Calculated properties

Crystal, Symmetry, System, Functional, Result, observed
wolframite InTaO4, P2/c, -1% uniaxial strain along [010], HSE06, theoretical smallest direct gap 5.483 eV, -
BaLaTe2, R-3m, -, vdW-DF-cx, theoretical band gap 0.0 eV, -
ScIrSn, F4̄3m, -, mBEEF, volume 21 Å³/atom, -
ordered Hg₀.₄Zn₀.₆S₀.₂Se₀.₈, R3m, -, Stillinger-Weber (force field), volume 24 Å³/atom, -
chalcopyrite lithium gallium selenide, -, -, r²SCAN, theoretical smallest direct gap 2.703 eV, "band gap = 3.3 eV (powder, diffuse reflectance)"
In₂Bi₂S₅, P3̄m1, on the lattice of In2Bi2Se5, vdW-DF-C09, density of states within about 0.2 eV of the Fermi level 0.265 states/eV per atom, -
ordered Pb₂CdSe₁.₅S₀.₅Te, Cm, -, MACE-MPA-0 (machine-learned potential), transverse speed of sound in a polycrystal 1.419 km/s; elastic Debye temperature 154.2 K, -
NaLiTiF6, P312, -, RPA@r²SCAN, formation energy -3.3 eV/atom, -
SrPdRuGe₂, I4̄m2, -, HSE06, volume 19 Å³/atom, -
Mg3ZnO4, Cmmm, -2% biaxial strain in the (001) plane, B3LYP, theoretical smallest direct gap 5.991 eV, -
Al₃BN₃P, P3m1, -, HSE06, volume 11 Å³/atom, -
ReAg₈, I4/mmm, on the lattice of RePt8, MACE-MPA-0 (machine-learned potential), lowest optical phonon at the zone centre (negative if imaginary) 108.7 cm⁻¹, -
Fr₂Ag₃Cl₅, C2/m, -, r²SCAN, theoretical smallest direct gap 2.730 eV, -
InFeF₆, P1̄, -1% uniaxial strain along [11-20], PBEsol0, largest spin moment on one atom 4.267 μB, -
LaPdNiZn, R3m, -, PBEsol, elastic constant C13 61.50 GPa; elastic constant C33 128.2 GPa; elastic constant C44 25.30 GPa; Poisson's ratio (Hill average) 0.336; longitudinal speed of sound in a polycrystal 3.995 km/s; transverse speed of sound in a polycrystal 1.986 km/s, -
TiN (titanium nitride), P6̄2m, on the lattice of TiO, HSE06, density of states within about 0.2 eV of the Fermi level 0.303 states/eV per atom, -
ordered Mg₀.₅Zn₀.₅Y₂ScN, I4/mmm, -, PBEsol, formation energy -0.9 eV/atom, -
ordered CaTe₀.₂₅Se₀.₇₅, Pm3̄m, -, HSEsol+SOC, theoretical smallest direct gap 2.512 eV, -
ordered InP₀.₅As₀.₂₅Sb₀.₂₅, P3m1, -2% biaxial strain in the (0001) plane, r²SCANh+SOC, volume 28 Å³/atom, -
SrMnGe, P4/nmm, +2% uniaxial strain along [001], PBEsol, volume 24 Å³/atom, unstrained SrMnGe (P4/nmm): volume = 24.24 Å³/atom (diffraction)
Mg₃AsCl₃, Pm3̄m, -, PBEsol, electron effective mass 0.33 m_e, -
ordered PbSe₀.₈Te₀.₂, R3̄m, -, PET-MAD-S 1.6 (machine-learned potential), formation energy -0.6 eV/atom, -
TaWSe₃Te, P3m1, +1.5% biaxial strain in the (0001) plane, HSE06, theoretical band gap 0.0 eV, -
ScGaAlN₃, Imm2, -, LDA, lowest optical phonon at the zone centre (negative if imaginary) 163.0 cm⁻¹, -